Compound  Symmetry  Theory  Result  measured
LaYTe  I4/mmm  linear response in PBEsol  electron-phonon coupling λ 0.44  -
SrPt2Cd4  P42/mnm  r2SCAN meta-GGA  volume 21.9 Å³/atom  volume 21.71 Å³/atom (293 K, diffraction)